Cd3 S1 Se1 Te1 (Imm2, #44) by HSE06@PBE => computed smallest direct gap 1.149 eV
Cl2 Cs1 I1 (R-3m, #166) by MACE-MPA-0 (machine-learned potential) => volume 39.1 Å³ per atom [expt.: volume = 35.27 Å³/atom (diffraction)]
Hf1 O3 Pb1 (P4mm, #99), -1.6% uniaxial deformation along [001] by GGA-PBEsol => lattice constant a 4.113 Å, lattice constant c 4.112 Å, density 10.35 g/cm³, mean distance to the nearest neighbour 2.133 Å, shortest distance from O to its first shell of neighbours 1.975 Å, longest distance from O to its first shell of neighbours 2.138 Å
Ga2AlBP4 (Pmm2) by r2SCAN+D3(BJ) => mean electron mass 0.34 electron masses
BaTiF6 (R-3), on the lattice of BaSnF6 by GGA-PBEsol (remark: doubtful) => mean electron mass 5.60 electron masses
Co4 Hf1 Nb1 Si4 (Cmmm, #65) by GGA-PBEsol => density of states within about 0.2 eV of the Fermi level 0.503 states/eV per atom
Cd3 Se4 Sn1 (Cmmm, #65) by GGA-PBEsol => density 6.889 g/cm³, mean distance to the nearest neighbour 2.824 Å, lattice constant a 8.054 Å, lattice constant b 11.39 Å, lattice constant c 4.054 Å, mean distance from the Sn site to its 2 nearest neighbours 2.906 Å
K1 Li1 O6 Ta2 (Cmmm, #65) by GGA-PBE => mean electron mass 0.41 electron masses